GaAl3P2As2 [Pm] / LDA / CBM effective mass 0.17 m_e
Ti12BCSi4 [P-62m] / SevenNet-l3i5 (machine-learned potential) / average volume per atom 14.5 Å3/atom
Bi4Ti3O12 [C2/m], biaxial ε_∥ = +1.6%, (001) plane / PBE / CBM effective mass 0.66 m_e
Cs3RbCl4 [Cmmm], ε_[010] = -1%, uniaxial / PET-OMat-S (machine-learned potential) / E_strained − E_unstrained 0.372 meV per atom / σ_uniaxial (tensile > 0) -0.329 GPa
Lu12Ni2In3 [I4/mmm] / PBE / maximum local spin moment 0.000 μB
Co5PtNi4 [P3m1] / PET-OMat-S (machine-learned potential) / average volume per atom 11.5 Å3/atom
PBr3 [P63] / SevenNet-l3i5+D3(BJ) (machine-learned potential) / Hill-averaged shear modulus G_H 4.01 GPa / isotropic Young's modulus in the Voigt–Reuss–Hill (VRH) scheme 10.26 GPa / elastic stiffness constant C11 13.20 GPa / elastic stiffness constant C12 4.39 GPa / elastic stiffness constant C13 5.99 GPa / elastic stiffness constant C33 10.47 GPa
RuSi2 [Fm-3m], in the CoSi2 lattice / PBEsol / density of states at the Fermi level 0.652 states/eV per atom / ⟨v_F⟩ 6.093 10⁵ m/s / elastic stiffness constant C11 343.5 GPa / elastic stiffness constant C12 382.1 GPa / elastic stiffness constant C44 -36.91 GPa
Ge2SbGaSe5 [P3m1] / PBEsol (remark: doubtful: it includes the strain energy of another functional's geometry) / formation enthalpy -0.30 eV per atom
B1 TaC, ε_[111] = -0.75%, uniaxial / PBEsol / average volume per atom 10.9 Å3/atom; vs measured: unstrained TaC (Fm-3m): volume 11.04 Å³/atom (diffraction)
Mg2CeLa [Fm-3m], biaxial ε_∥ = -1%, (001) plane / r2SCAN+rVV10 / magnetization M 0.28 μB/atom
1T-HfSe2 [P-3m1] / optB88-vdW / average volume per atom 25.4 Å3/atom